DFT results

Calculations on the (11-20) surface plane of Ti4InGeC2 in P-6m2, no. 187 (7.7 Å thick film) with HISS yield a density of states within about 0.2 eV of the Fermi energy of 0.312 states/eV per atom.
Calculations on the (100) surface plane of ordered Cd0.6Hg0.4S0.6Se0.4 in C2, no. 5 (9.4 Å thick film) with r2SCAN meta-GGA yield a surface energy γ of 0.54 J/m2.
Calculations on a neutral O monovacancy (site 3 of 4) in HBiSe2O6 in Cmc2_1, no. 36 (pure-element reservoirs, 60-atom supercell) with HSE06+D3(BJ) (remark: doubtful: it includes the strain energy of another functional's geometry) yield an energy of formation of 2.46 eV.
Calculations on SrBi2Al2O7 in R32, no. 155 with r2SCAN meta-GGA yield a length of lattice vector a of 5.433 Å and a cell length c of 23.37 Å.
Calculations on Ca2Co3O5 in Cmmm, no. 65 with r2SCAN meta-GGA yield an average volume per atom of 11.7 Å^3/atom.
With HSE06 hybrid DFT, we obtain for a neutral Ba monovacancy (13-fold site) in Ba7Al4Ge9 in Fmm2, no. 42 (pure-element reservoirs, 40-atom supercell) (remark: doubtful: it includes the strain energy of another functional's geometry) an energy of formation of 2.43 eV.
With PBEsol+SOC, we obtain for substitutional Ge on the As site in ScAsO3 in R3m, no. 160 (1-in-7 replacement) a total spin moment per cell of 1 μ_B, a largest on-site spin moment of 0.331 μ_B and a largest single-atom μ_orb (magnitude) of 0.000 μ_B.
With DFT (PBEsol), we obtain for a neutral Au-on-In antisite in Sc2Au3In in P-3m1 (36-atom cell) a density of states within about 0.4 eV of the Fermi energy of 0.517 states/eV per atom.
With DFT (PBEsol), we obtain for the (0001) surface plane of Rh2NiAl4 in R-3m, no. 166 (6.7 Å thick film) a calculated bandgap energy of 0.00 eV.
With optB88-vdW, we obtain for Ti2VSe6 in C2/m a density of states within about 0.2 eV of the Fermi energy of 0.517 states/eV per atom, a DOS spin polarization near EF of 69.95 % and a largest on-site spin moment of 1.203 μ_B.
Calculations on a neutral O vacancy (6-fold site) in Sr2MgRhO6 in I4/m (30-atom cell) with DFT (PBEsol) (remark: not the ground state) yield a density of states within about 0.4 eV of the Fermi energy of 0.445 states/eV per atom, a DOS spin polarization near EF of -21.72 %, a total spin moment per cell of 6.572 μ_B and a largest on-site spin moment of 0.970 μ_B.
With r2SCAN meta-GGA, we obtain for substitutional Al on the In site (site 2 of 2) in ordered In0.75Ga0.25As in Pmm2, no. 25 (1-in-12 replacement) a substitutional energy of -0.42 eV.
Calculations on PdTe2 in P-3m1, no. 164 with TM yield a density of states within about 0.4 eV of the Fermi energy of 0.433 states/eV per atom.
With r²SCAN-L, we obtain for substitutional Pd on the Ir site in Ir2CuZn5 in I4/mmm, no. 139 (1-in-8 replacement) (remark: doubtful: it includes the strain energy of another functional's geometry) a substitutional energy of -0.40 eV.
Calculations on LiCuZnHfS4 in P222 with SevenNet-0 (machine-learned potential) yield an average volume per atom of 20.9 Å^3/atom.
With DFT (PBEsol), we obtain for a neutral Se monovacancy (site 1 of 3) in ordered PtS0.5Se0.75Te0.75 in Pm, no. 6 (24-atom supercell) a mean outward relaxation of the nearest neighbours around the defect of 0.016 Å and a largest displacement of a host atom of 0.151 Å.
Calculations on ZrAsS in Immm with DFT (PBEsol) yield a density of states within about 0.2 eV of the Fermi energy of 0.182 states/eV per atom, a GH of 72.06 GPa, an aggregate Young's modulus Y (VRH) of 177.8 GPa, a Poisson's ratio (Hill) of 0.234, a polycrystalline longitudinal elastic wave velocity vl of 5.932 km s⁻¹ and a transverse wave speed cT in a polycrystalline solid of 3.497 km s⁻¹.
With r2SCAN meta-GGA, we obtain for Mg6Cd2Zn4Te9S3 in Pm a hole conductivity effective mass (directional harmonic mean) of 0.394 mₑ.
Calculations on a neutral Bi vacancy (3-fold site) in Au3Bi5Sb in P31m (27-atom cell, from the pure elements) with DFT (PBEsol) yield an energy of formation of 0.50 eV.
Calculations on the (100) surface plane of BaNi3Ga2 in P-1, no. 2 (8.2 Å thick film) with DFT (PBEsol) yield a WF of 2.98 eV.
With rev-vdW-DF2, we obtain for substitutional I on the Se site (site 1 of 2) in ordered HfS1.2Se0.8 in C2/m, no. 12 (1-in-12 replacement) a calculated widest band gap in the vicinity of the Fermi level of 0.891 eV and a calculated HOMO-LUMO gap of 0.000 eV. When undoped HfS1.2Se0.8 (alloy, CdI2-type layered hexagonal, P-3m1) is measured, the band gap is 1.66 eV (300 K, optical absorption).
With DSH, we obtain for Se substituting for Te (next to 1 Cd and 3 Zn) in CdZn7S6Te2 in Cm (1 in 4) a calculated widest band gap in the vicinity of the Fermi level of 2.328 eV and a calculated HOMO-LUMO gap of 2.328 eV.
Calculations on a neutral P-on-In antisite defect (next to 4 Sb) in ordered In0.5Ga0.5P0.25Sb0.75 in P3m1, no. 156 (pure-element reservoirs, 32-atom supercell) with PET-OMAD-S+D3(BJ) (machine-learned potential) yield an energy of formation of 1.02 eV.
With HSE12, we obtain for substitutional Sb on the W site (site 3 of 3) in V2W3C2N3 in P3m1, no. 156 (1-in-12 replacement) a density of states within about 0.4 eV of the Fermi energy of 0.145 states/eV per atom.
Calculations on IrCu3 in P4/nmm with r2SCAN meta-GGA yield a density of states within about 0.2 eV of the Fermi energy of 0.390 states/eV per atom.
With r²SCAN+SOC, we obtain for the (10-10) surface plane of Mg6Pt2Ag in P-3m1, no. 164 (4.0 Å thick film) (remark: doubtful: it includes the strain energy of another functional's geometry) a surface energy γ of 0.95 J/m2.
Calculations on the (110) surface plane of Ag5Ga4 in I4/mmm, no. 139 (14.0 Å thick film) with HSE06 hybrid DFT (remark: doubtful: it includes the strain energy of another functional's geometry) yield a surface energy γ of 0.47 J/m2.
With HISS+SOC, we obtain for the (110) surface plane of AgTeI in C2/m, no. 12 (11.7 Å thick film) (remark: doubtful: it includes the strain energy of another functional's geometry) a surface energy γ of 0.31 J/m2.
With DFT-LDA, we obtain for an atomically thin sheet of ordered MoSe0.5S1.5 in Pm, no. 6 (1 ML) (remark: doubtful) a CBM depth below vacuum of 4.50 eV.
Calculations on the (11-20) surface plane of Hf2ZrSiC4 in P3m1, no. 156 (7.0 Å thick film) with HSE12s yield a calculated bandgap energy of 1.54 eV.
With HSE06 hybrid DFT, we obtain for the (11-20) surface plane of Ta2NbSiC4 in P3m1, no. 156 (6.6 Å thick film) (remark: doubtful: it includes the strain energy of another functional's geometry) a surface energy γ of 1.98 J/m2.
With DFT-LDA, we obtain for an atomically thin sheet of Al2Si2P3Br3 in P31m, no. 157 (3-layer slab) (remark: doubtful) a valence band maximum below the vacuum level of 6.36 eV.